DFT results

TiSnS4 [I-4, no. 82] | DFT-PBEsol | CBM effective mass 0.65 m0
Pb6S5Se [P-3m1, no. 164] | DFT-PBE (remark: doubtful: the gap is so narrow that the bands may be inverted) | hole eff. mass (directional harmonic avg.) 0.101 m0
SbB3N4 [Pmm2, no. 25] | GFN1-xTB (tight binding) | frequency of the lowest Γ-point optical mode (negative values denote imaginary frequencies) -125.9 cm⁻¹
MgCdZn2O4 [P3m1, no. 156] | SevenNet-l3i5 (machine-learned potential) | Voigt–Reuss–Hill shear modulus 32.27 GPa | VRH Young's modulus 88.48 GPa | second-order elastic constant C11 157.1 GPa | second-order elastic constant C12 92.76 GPa | second-order elastic constant C13 84.74 GPa | second-order elastic constant C33 193.5 GPa
In3Te4 [R-3m, no. 166], +2.4% (0001) biaxial strain, out-of-plane dimension fixed | PBE+D3(BJ) | mean nearest-neighbour distance 2.983 Å | shortest In–neighbor distance in the first coordination shell 2.917 Å | maximum first-shell bond length around indium 3.242 Å
BN [P-6m2, no. 187], -1.5% (0001) biaxial strain | rev-vdW-DF2 (remark: doubtful) | hole eff. mass (directional harmonic avg.) 0.903 m0
AlB2 [P6/mmm], -4.5% biaxial strain in the (0001) plane | AM05 | average DOS within approximately ±0.2 eV of the Fermi level 0.125 states/eV per atom
Pb3TeO6 [Cmcm, no. 63] | HSE06@PBE | theoretical smallest valence-to-conduction band gap at the same k-point 2.156 eV
CdGeTi2O6 [R3, no. 146] | DFT-PBE (remark: without LO-TO splitting) | ω_max(Γ) 669 cm⁻¹
BaPb2Sn3O9 [P4/mmm] | vdW-DF-cx (remark: doubtful: it includes the strain energy of another functional's geometry) | formation energy per atom -1.74 eV per atom
Sr2CrPbO6 [Fm-3m, no. 225] | DFT-r2SCAN | density ρ 6.743 g/cm^3 | mean nearest-neighbour distance 2.119 Å | a-axis length 8.054 Å | mean distance between the lead site and the 6 closest atoms 2.117 Å
Ca2TiFeO6 [P4/mmm, no. 123] | DFT-PBEsol | average DOS within approximately ±0.2 eV of the Fermi level 0.186 states/eV per atom | degree of spin polarisation around EF -60.47 % | Voigt–Reuss–Hill shear modulus 104.4 GPa | VRH Young's modulus 262.9 GPa | second-order elastic constant C11 331.3 GPa | second-order elastic constant C12 100.2 GPa
ZrNbP [Pnma, no. 62], -1.2% (001) biaxial strain | DFT-PBEsol | a-axis length 6.747 Å | b-axis lattice constant 3.498 Å | lattice constant c 8.303 Å | density ρ 7.291 g/cm^3 | mean nearest-neighbour distance 2.567 Å | shortest Nb–neighbor distance in the first coordination shell 2.519 Å [expt.: ZrNbP (Pnma): a = 6.886, b = 3.571, c = 8.337 Å (diffraction, on the paper's own axes)]
rutile GeO2, +1.6% (001) biaxial strain | GW (G0W0@PBE) | theoretical energy band gap 4.00 eV [expt.: unstrained GeO2 (rutile, P42/mnm): band gap 4.68 eV]
ZnPbSi [P63/mmc] | DFT-r2SCAN | theoretical energy band gap 0.00 eV
GeC5 [P3m1, no. 156], +1.2% (0001) biaxial strain | DFT-PBEsol | hole eff. mass (directional harmonic avg.) 0.454 m0 | E_strain 4.653 meV/atom | average in-plane stress (tensile positive) 8.153 GPa
Ti2CrPt [Fm-3m, no. 225], same cell size and shape as Ti2MoPt | DFT-r2SCAN | theoretical energy band gap 0.00 eV
fluorite-type Al2Cu | DFT-PBE | formation energy per atom -0.19 eV per atom [expt.: Al2Cu (I4/mcm): formation enthalpy -9.75 kcal/mol (298 K)]
ReMoS2Se2, 2D slab, +1% in-plane biaxial strain | DFT (LDA) | average DOS within approximately ±0.2 eV of the Fermi level 0.556 states/eV per atom
TiRuIrAl [P4mm, no. 99], under 9 GPa | optB88-vdW | volume 13.7 Å³ per atom
LaYAl2O6 [R32, no. 155], -0.75% (10-10) biaxial strain | DFT-PBE | E_strain 1.402 meV/atom | average in-plane stress (tensile positive) -2.890 GPa
Rh21Pd6Ni [P4mm, no. 99] | DFT-PBE | formation energy per atom 0.08 eV per atom
Fe3CoMnNi [P4mm], on the lattice of Fe3CoPtNi | DFT (LDA) | mean nearest-neighbour distance 2.449 Å | mean distance between the manganese site and the 14 closest atoms 2.621 Å
CsHgBr3 [Pm-3m, no. 221] | DFT-r2SCAN (remark: doubtful) | average DOS within approximately ±0.2 eV of the Fermi level 0.105 states/eV per atom
GaAl2PAs2 [I-4m2], +3% biaxial strain in the (001) plane | DFT-PBE (remark: doubtful) | mean clamped-ion dielectric constant 10.76 | long-wavelength index of refraction (isotropic average) 3.280
RuNbO4 [Cmmm], +1.5% shear strain between [100] and [010] | DFT-PBE | magnetization M 0.17 Bohr magnetons per atom
GaS, 2D slab | DFT-r2SCAN | frequency of the lowest Γ-point optical mode (negative values denote imaginary frequencies) 72.91 cm⁻¹
Sn2GeSiO8 [P2/m, no. 10], -2% (001) biaxial strain | rigid-ion Morse (force field) | volume 10.1 Å³ per atom
InGaN2 [Cm], +1.2% biaxial strain in the (010) plane | PET-OMAD-S (machine-learned potential) | E_strain 3.431 meV/atom | average in-plane stress (tensile positive) 3.399 GPa
CsGeI3 [P4/mbm, no. 127], same cell size and shape as CsSnI3 | DFT-PBEsol | CBM effective mass 0.16 m0
hcp Zn [P63/mmc, no. 194] | DFT-PBE | resistivity–mean free path product in the basal plane 11.12 10⁻¹⁶ Ω m² | ρ0 × λ (∥ c) 7.178 10⁻¹⁶ Ω m²
TiMoN2 [P-6], +1.5% biaxial strain in the (0001) plane | DFT-PBEsol | average DOS within approximately ±0.4 eV of the Fermi level 0.186 states/eV per atom | E_strain 9.118 meV/atom | average in-plane stress (tensile positive) 9.583 GPa